First-principles data

GeSi4C4Sn (P3m1) / PET-OMat-S (machine-learned potential) (remark: without LO-TO splitting) / maximum zone-center phonon frequency (no LO-TO splitting) 822 cm^-1
copper chromium titanium telluride CuCrTiTe4 (No. 46) / MACE-MPA-0 (machine-learned potential) (remark: doubtful; without LO-TO splitting) / maximum zone-center phonon frequency (no LO-TO splitting) 219 cm^-1
SiGe (No. 25), +3% equibiaxial strain in (001) / GFN1-xTB (tight binding) (remark: without LO-TO splitting) / maximum zone-center phonon frequency (no LO-TO splitting) 399 cm^-1 [measured: Si0.5Ge0.5 (diamond-type random alloy, Fd-3m): highest zone-centre phonon = 490 cm⁻¹ (film, 300 K, Raman scattering)]
CsCdIBr2 (No. 123) / DFT-PBE (remark: without LO-TO splitting) / maximum zone-center phonon frequency (no LO-TO splitting) 119 cm^-1
potassium mercury oxide K2HgO2 (No. 139), +1% strain along the [110] axis, no transverse cell relaxation / DFT-PBEsol (remark: without LO-TO splitting) / maximum zone-center phonon frequency (no LO-TO splitting) 615 cm^-1
LiAlTe2 (R3m) / PBE+D3(BJ) (remark: without LO-TO splitting) / maximum zone-center phonon frequency (no LO-TO splitting) 438 cm^-1
indium silver lithium sulfide InAg3Li4S4 (No. 215) / MACE-MPA-0 (machine-learned potential) (remark: without LO-TO splitting) / maximum zone-center phonon frequency (no LO-TO splitting) 290 cm^-1
Al4P2BiSb (Pmm2), +2.4% uniaxial strain along [010], other dimensions held / DFT-PBEsol (remark: without LO-TO splitting) / maximum zone-center phonon frequency (no LO-TO splitting) 369 cm^-1
O2-lithium cobaltate / DFT-PBEsol (remark: without LO-TO splitting) / maximum zone-center phonon frequency (no LO-TO splitting) 633 cm^-1 [measured: LiCoO2 (rhombohedral layered, R-3m): highest zone-centre phonon = 595 cm⁻¹ (Raman spectroscopy)]
BiSb3SeTe5, 2D sheet / DFT-PBEsol (remark: without LO-TO splitting) / maximum zone-center phonon frequency (no LO-TO splitting) 177 cm^-1
IrO2 (P42/mnm) / DFT (LDA) (remark: without LO-TO splitting) / maximum zone-center phonon frequency (no LO-TO splitting) 791 cm^-1 [measured: highest zone-centre phonon = 752 cm⁻¹ (rutile, A1g, highest of Raman-active modes only, Raman scattering)]
TiNi2Cu (Fm-3m) / EAM (force field) (remark: without LO-TO splitting) / maximum zone-center phonon frequency (no LO-TO splitting) 280 cm^-1
hafnium zirconium nitride HfZr3N4 (No. 12) / PET-MAD-S 1.6 (machine-learned potential) (remark: without LO-TO splitting) / maximum zone-center phonon frequency (no LO-TO splitting) 499 cm^-1
Pd2Ni2GeSi3 (No. 6) / DFT-PBEsol (remark: without LO-TO splitting) / maximum zone-center phonon frequency (no LO-TO splitting) 410 cm^-1
CdZnTe2 (P-3m1) / rev-vdW-DF2 (remark: without LO-TO splitting) / maximum zone-center phonon frequency (no LO-TO splitting) 165 cm^-1
cubic zirconium oxide (No. 225) / MACE-MPA-0 (machine-learned potential) (remark: without LO-TO splitting) / maximum zone-center phonon frequency (no LO-TO splitting) 537 cm^-1 [measured: ZrO2 (monoclinic, P21/c): highest zone-centre phonon = 757 cm⁻¹ (highest Raman-active mode, Raman spectroscopy)]
C15 LaNi2 / MACE-MPA-0 (machine-learned potential) (remark: without LO-TO splitting) / maximum zone-center phonon frequency (no LO-TO splitting) 193 cm^-1
HfZr3S8 (C2/c) / MACE-MPA-0+D3(BJ) (machine-learned potential) (remark: without LO-TO splitting) / maximum zone-center phonon frequency (no LO-TO splitting) 366 cm^-1
GeSi2 (No. 12), +1.5% equibiaxial strain in (001) / DFT-PBEsol (remark: without LO-TO splitting) / maximum zone-center phonon frequency (no LO-TO splitting) 486 cm^-1
dicopper oxide (No. 166), [1-100] axis strained uniaxially by +1.2% / PET-OMAD-S (machine-learned potential) (remark: without LO-TO splitting) / maximum zone-center phonon frequency (no LO-TO splitting) 710 cm^-1 [measured: unstrained Cu2O (cuprite, Pn-3m): highest zone-centre phonon = 605 cm⁻¹ (single crystal, infrared reflectance with Kramers-Kronig transformation)]
PbTiO2S (P4/mmm) / PET-OMat-S (machine-learned potential) (remark: without LO-TO splitting) / maximum zone-center phonon frequency (no LO-TO splitting) 380 cm^-1
GeSi3 (No. 156), 2 GPa / SevenNet-l3i5 (machine-learned potential) (remark: without LO-TO splitting) / maximum zone-center phonon frequency (no LO-TO splitting) 434 cm^-1 [measured: Si0.75Ge0.25 (diamond-type random alloy, Fd-3m): highest zone-centre phonon = 502 cm⁻¹ (film, 300 K, Raman scattering)]
VTaCN (P3m1) / SevenNet-0 (machine-learned potential) (remark: without LO-TO splitting) / maximum zone-center phonon frequency (no LO-TO splitting) 596 cm^-1
Sb2Te3, sheet, +3% biaxial strain in its plane / MACE-MPA-0+D3(BJ) (machine-learned potential) (remark: without LO-TO splitting) / maximum zone-center phonon frequency (no LO-TO splitting) 172 cm^-1